Computed values

Calculations on zinc-blende NbN [F-43m] with MACE-MPA-0 (machine-learned potential) yield a volume per atom of 13.0 A^3/atom. Experiment gives NbN (Fm-3m) a volume of 10.47 Å³/atom (diffraction).